As measured, GaTe (C2/m) has a band gap of 1.67 eV (nanostructure, 4 layers, room-temperature photoluminescence peak). Calculations on a sheet of GaTe (R3m) (4 layers) with SCAN yield a theoretical VBM–CBM gap of 0.59 eV.